First-principles data

Q: What does DFT (LDA) give for SnIn₃Au₂Pd₂ (space group Amm2) (uniaxial [001] strain of +2.4%, laterally clamped) (remark: doubtful)?
A: The strain-induced change in total energy is 4.914 meV per atom.

Task: estimate the DFT-PBEsol result for potassium arsenite (space group Pbcm) (-1% biaxial strain parallel to (100)).
Answer: maximum first-shell As–neighbour separation r_max 1.858 Å and lattice strain perpendicular to the (100) planes 0.447 %

Q: What does SevenNet-l3i5 (machine-learned potential) give for ordered AlTa₀.₅Nb₀.₅O₄ (space group Cm) (+2.4% biaxial strain parallel to (010))?
A: The mean atomic volume is 12.5 Å³ per atom.

Task: estimate the DFT-PBEsol result for indium nitride.
Answer: mean atomic volume 15.8 Å³ per atom
In the lab, InN (P63mc) shows a volume of 15.39 Å³/atom (diffraction).